Calculated properties

Within GGA-PBEsol, CdMg3O4 (Amm2) is found to have a static dielectric constant of 7.
A neutral Sc vacancy (site 2 of 2) in Sc3In2N5 (R-3m) (30-atom cell, from the pure elements) was studied in GGA-PBEsol, where its formation energy equals 9.4 eV.
Within GGA-PBE, a (001) film of NiSi (about 11 Å thick, with Pd for the outermost Ni) is found to have a work function of 4.5 eV.
A sheet of BiSb3Se2Te3S was studied in HSE06@PBE, where its calculated band gap equals 0.9 eV.
Within DFT-LDA, a 2D sheet of HfO3Sn (R-3) (1 layer) (remark: doubtful: it includes the strain energy of another functional's geometry) is found to have a formation energy of -2.8 eV/atom.
Ge4NbRe (C2/m) was studied in GGA-PBEsol, where its shortest distance between two atoms equals 2.692 Å.
A neutral V_{Ti} center (site 1 of 3) in Si4TaTi3 (Pmmm) (32-atom cell) was studied in GGA-PBEsol, where its mean outward shift of the defect site's first shell of neighbours equals -0.071 Å and its largest shift of a host atom equals 0.119 Å.
Within GGA-PBE, a neutral Ge_{i} center in Ge2Sc2Te5 (P-3m1) (36-atom cell, from the pure elements) (remark: doubtful: it includes the strain energy of another functional's geometry) is found to have a formation energy of 1.3 eV.
Within AM05, the (100) surface of In5N4As (Imm2) (3.7 Å film) is found to have an ionization energy of 5.1 eV.
MgHg3Ge2Se8 (C2) was studied in optB88-vdW, where its formation energy equals -0.5 eV/atom.
The (110) surface of Pb4SSe3 (P4/mmm) (6.0 Å film) was studied in GGA-PBE, where its calculated band gap equals 1.4 eV.
The (110) facet of β-yttrium disilicate (16.1 Å film) was studied in DFT-LDA, where its electron affinity equals 2.3 eV.
A neutral Cd vacancy in CsYCdSe3 (Cmcm) (36-atom cell, from the pure elements) was studied in GGA-PBEsol, where its formation energy equals 3.1 eV.
SnSi2Ge3 (P3m1) was studied in GGA-PBEsol, where its shear modulus (Hill average) equals 43.30 GPa, its Young's modulus (Hill average) equals 107.3 GPa, its elastic constant C11 equals 129.3 GPa, its elastic constant C12 equals 40.47 GPa, its elastic constant C13 equals 33.07 GPa and its elastic constant C33 equals 145.9 GPa.
As measured, Ag (Fm-3m) has a shear modulus of 30.3 GPa (293 K, isotropic aggregate), a Young's modulus of 78 GPa, a C11 of 122.2 GPa (single crystal), a C12 of 93 GPa (cubic, single crystal, 298 K, adiabatic), a C44 of 43.7 GPa (single crystal, 293 K, isothermal) and a Poisson's ratio of 0.37 (polycrystal, 295 K). Within PET-OMAD-S (machine-learned potential), silver (Fm-3m) is found to have a shear modulus (Hill average) of 40.62 GPa, a Young's modulus (Hill average) of 108.8 GPa, an elastic constant C11 of 148.2 GPa, an elastic constant C12 of 94.59 GPa, an elastic constant C44 of 53.70 GPa and a Poisson's ratio (Hill average) of 0.339.
Within GGA-PBEsol, CoHfNiSi2 (I-4m2) is found to have a volume of 13 Å³/atom.